Simulation summary

Compound & Symmetry & Case & Method & Remark & Result & measured \\
\hline
Ga7AlS8 & P3m1 & - & HSE06+D3 & - & lattice constant a 3.578 Å; lattice constant c 31.77 Å; density 3.637 g/cm³; mean distance to the nearest neighbour 2.324 Å; shortest distance from Al to its first shell of neighbours 2.306 Å; longest distance from Al to its first shell of neighbours 2.505 Å & - \\
CuInSnTeSe3 & P1 & +2.4% uniaxial strain along [010] & HSE & - & lattice constant a 5.985 Å; lattice constant b 5.762 Å; lattice constant c 7.051 Å; density 5.448 g/cm³; mean distance to the nearest neighbour 2.533 Å; shortest distance from Cu to its first shell of neighbours 2.479 Å & - \\
Cr2TaMoC4 & Pmm2 & -1.5% uniaxial strain along [010] & r²SCAN & - & lattice constant a 2.872 Å; lattice constant b 5.365 Å; lattice constant c 4.977 Å; density 9.287 g/cm³; mean distance to the nearest neighbour 2.084 Å; shortest distance from Ta to its first shell of neighbours 2.209 Å & - \\
Mn2Ga5 & P4/mbm & - & GGA-PBEsol & - & lattice constant a 8.651 Å; lattice constant c 2.648 Å; density 7.684 g/cm³; mean distance to the nearest neighbour 2.580 Å; shortest distance from Ga to its first shell of neighbours 2.550 Å; longest distance from Ga to its first shell of neighbours 2.813 Å & a = 8.8, c = 2.69 Å (κ, Hg5Mn2 type) \\
Ga5Al3Se5S3 & P3m1 & at 3 GPa & r²SCAN+D3(BJ) & - & lattice constant a 3.628 Å; lattice constant c 30.54 Å; density 4.392 g/cm³; mean distance to the nearest neighbour 2.376 Å; shortest distance from Al to its first shell of neighbours 2.312 Å; longest distance from Al to its first shell of neighbours 2.542 Å & - \\
CoPt4Ni3 & I4/mmm & at 1.5 GPa & GGA-PBEsol & - & lattice constant a 3.777 Å; lattice constant c 14.34 Å; density 16.48 g/cm³; mean distance to the nearest neighbour 2.599 Å; shortest distance from Pt to its first shell of neighbours 2.598 Å; longest distance from Pt to its first shell of neighbours 2.671 Å & - \\
C12Cl8N4S2 & C2/m & at 2 GPa & HSE06+D3 & - & lattice constant a 9.745 Å; lattice constant b 6.412 Å; lattice constant c 12.90 Å; density 2.259 g/cm³; mean distance to the nearest neighbour 1.482 Å; shortest distance from N to its first shell of neighbours 1.296 Å & - \\
Mg3Y4Ag & P4/mmm & - & r²SCAN & - & lattice constant a 3.756 Å; lattice constant c 15.09 Å; density 4.186 g/cm³; mean distance to the nearest neighbour 3.234 Å; shortest distance from Ag to its first shell of neighbours 3.172 Å; longest distance from Ag to its first shell of neighbours 3.172 Å & - \\
HfFeBC & P4/nmm & - & GGA-PBEsol & not the ground state & lattice constant a 3.289 Å; lattice constant c 7.616 Å; density 10.37 g/cm³; mean distance to the nearest neighbour 1.839 Å; shortest distance from Hf to its first shell of neighbours 2.191 Å; longest distance from Hf to its first shell of neighbours 2.335 Å & - \\
wolframite-type indium orthotantalate & - & +1% biaxial strain in the (001) plane & HSE & - & lattice constant a 4.888 Å; lattice constant b 5.862 Å; lattice constant c 5.123 Å; density 8.142 g/cm³; mean distance to the nearest neighbour 1.965 Å; shortest distance from O to its first shell of neighbours 1.895 Å & InTaO4 (wolframite, P2/c): a = 4.826, b = 5.775, c = 5.155 Å (powder XRD, on the paper's own axes) \\
MnAl2Ge & Cmcm & - & GGA-PBEsol & - & lattice constant a 3.823 Å; lattice constant b 7.662 Å; lattice constant c 7.881 Å; density 5.223 g/cm³; mean distance to the nearest neighbour 2.479 Å; shortest distance from Al to its first shell of neighbours 2.568 Å & - \\
HfCoGe & Pnma & - & r²SCAN & - & lattice constant a 6.445 Å; lattice constant b 3.888 Å; lattice constant c 7.125 Å; density 11.53 g/cm³; mean distance to the nearest neighbour 2.488 Å; shortest distance from Co to its first shell of neighbours 2.374 Å & - \\